When an YSc2N(11-20) slab (space group R-3m, rhombohedral) (film 8.1 angstroms in thickness) is calculated with HSE, the calculated bandgap is 0.00 eV. When the Au_Ge[0] defect (site 2 of 3) in Ca2Ir3AuGe4 (space group P-4m2, tetragonal) (30-atom host supercell, chemical potentials taken from the elemental phases) is calculated with rev-vdW-DF2 (remark: doubtful: it includes the strain energy of another functional's geometry), the defect formation enthalpy ΔHf is 1.16 eV. We ran PET-OMat-S (machine-learned potential) on LaYCo2 (space group Amm2, orthorhombic) and found that its V/N is 21.5 Å³/atom. We ran GGA-PBEsol on a Co2Ni3Cu2(100) slab (space group I4mm, tetragonal) (film 3.7 angstroms in thickness) and found that its workfunction is 4.53 eV. We ran GGA-PBEsol on N substituting for C in Sc2RuAgC (space group P4/mmm) (1 in 6) and found that its mean density of states in a window of roughly ±0.4 eV centred on EF is 0.504 states/eV per atom. When a BaIrIn2(001) slab (space group Cmcm, orthorhombic) (film 16.1 angstroms in thickness) is calculated with HSE03+SOC, the calculated bandgap is 0.00 eV. We ran HSE on the V_Zn[0] defect in CaZn4Al2 (space group I4/mmm, tetragonal) (28-atom simulation cell) and found that its mean density of states in a window of roughly ±0.4 eV centred on EF is 0.296 states/eV per atom. When a MgYSc(001) slab (space group P4/nmm, tetragonal) (film 13.8 angstroms in thickness) is calculated with WC (remark: doubtful: it includes the strain energy of another functional's geometry), the surface energy σ is 1.36 J/m2. We ran HSE on Ni8B3C (space group P422, tetragonal) and found that its mean density of states in a window of roughly ±0.4 eV centred on EF is 0.361 states/eV per atom. When Ba2As (space group I4/mmm, tetragonal) is calculated with GGA-PBEsol, the unit-cell edge length a is 4.904 Å, the c-axis lattice parameter is 17.80 Å, the ρ_calc is 5.426 g cm⁻³, the mean nearest-neighbor separation is 3.308 Å and the minimum atomic pair distance r_min is 3.266 Å. Experimentally, it has a = 5.13, c = 17.36 Å (diffraction). We ran RS-DDH on the Ti_Ru defect in RuTlF6 (space group R-3, rhombohedral) (1 out of 4) and found that its calculated maximum bandgap in the neighbourhood of the Fermi energy is 1.818 eV, its calculated occupied-unoccupied gap is 0.000 eV, its net μ_spin per cell is 8 μB and its maximum atom-resolved spin moment is 1.919 μB. We ran LDA on the (100) surface of V4Rh5 (space group I4/mmm) (8.0 Å film) and found that its mean density of states in a window of roughly ±0.2 eV centred on EF is 1.329 states/eV per atom. We ran GGA-PBEsol on SiGe3C4 (space group Amm2) and found that its V/N is 12.0 Å³/atom. We ran HSE on a MnFePtNi3(110) slab (space group P4mm, tetragonal) (film 5.6 angstroms in thickness) and found that its magnetization M is 1.75 μB/atom. When the Zr_Zn defect (site 2 of 2) in 4H-zinc sulphide (space group P63mc, hexagonal) (1 out of 16) is calculated with TM (remark: doubtful: the moment doesn't fit the electron count, so bands are partly filled on this k-mesh), the net μ_spin per cell is 1.889 μB and the maximum atom-resolved spin moment is 1.048 μB. We ran HSE06+D3(BJ) on a free-standing 2D crystal of Sn3TeSe8 (space group R-3m, rhombohedral) (number of layers: 2) and found that its calculated bandgap is 0.65 eV. We ran LDA on the Ga_Ge defect (site 1 of 2) in ordered Ge0.375Si0.625 (space group I-42m, tetragonal) (1 out of 12) and found that its calculated maximum bandgap in the neighbourhood of the Fermi energy is 0.274 eV and its calculated occupied-unoccupied gap is 0.000 eV. We ran r²SCAN on the As_Al defect (site 3 of 3) in WAl5 (space group P6322, hexagonal) (2.5% As doping) and found that its unit-cell edge length a is 4.876 Å, its c-axis lattice parameter is 8.820 Å, its average distance from the dopant site to its 12 nearest neighbors is 2.806 Å and its change in average atomic volume is 0.177 %. When the (001) surface of Cs2IrOCl5 (space group Cmcm) (4.3 Å film) is calculated with LDA (remark: doubtful: it includes the strain energy of another functional's geometry), the surface energy σ is 0.19 J/m2. We ran rVV10 on HfNbSe3Te (space group Pm, monoclinic) and found that its E_form is -0.87 eV atom⁻¹. We ran HSE on a BaAg2HfSe4(001) slab (space group I222, orthorhombic) (film 8.5 angstroms in thickness) and found that its surface energy σ is 0.18 J/m2. We ran GGA-PBEsol on the O_i[0] defect in Ba3Zr2O6 (space group I4/mmm, tetragonal) (33-atom host supercell, chemical potentials taken from the elemental phases) (remark: doubtful: two programs disagree under PBEsol) and found that its defect formation enthalpy ΔHf is -3.91 eV. We ran LC-ωPBE on the P_i[0] defect in CaGeP2O8 (space group C2/c, monoclinic) (48-atom simulation cell) (remark: doubtful) and found that its calculated maximum bandgap in the neighbourhood of the Fermi energy is 7.466 eV. When Hf2Nb2CN2 (space group Imm2) is calculated with HSE, the calculated bandgap is 0.00 eV. We ran SOGGA on the V_Te[0] defect (5-fold site) in YTe2 (space group P4/nmm, tetragonal) (24-atom simulation cell) and found that its mean density of states in a window of roughly ±0.4 eV centred on EF is 0.366 states/eV per atom. We ran r²SCAN on the Sn_Sb defect in Ba2SbTe5 (space group I4mm, tetragonal) (1 out of 4) and found that its mean density of states in a window of roughly ±0.4 eV centred on EF is 0.228 states/eV per atom. When Ni2AuSn2Sb2 (space group R-3m, rhombohedral) is calculated with SevenNet-0 (machine-learned potential), the lowest optical phonon frequency at Γ (imaginary shown as negative) is 39.03 cm^-1. We ran HSEsol+SOC on the (010) surface of K4ThO4 (space group C2/m) (7.5 Å film) and found that its calculated bandgap is 2.32 eV. We ran LDA on GaAl4P2As3 (space group I-4m2) (remark: doubtful: it includes the strain energy of another functional's geometry) and found that its E_form is -0.47 eV atom⁻¹. We ran r2SCAN+SOC on an Ag2Cu3Al(110) slab (space group P2/m, monoclinic) (film 9.4 angstroms in thickness) and found that its mean density of states in a window of roughly ±0.2 eV centred on EF is 0.322 states/eV per atom. We ran r²SCAN on a SnTe5(100) slab (space group P2/m, monoclinic) (film 16.4 angstroms in thickness) and found that its surface energy σ is 0.26 J/m2. When the Pb_Ni defect in ZrNi2Si2 (space group I4/mmm, tetragonal) (1 out of 10) is calculated with optB88-vdW, the mean density of states in a window of roughly ±0.4 eV centred on EF is 0.457 states/eV per atom.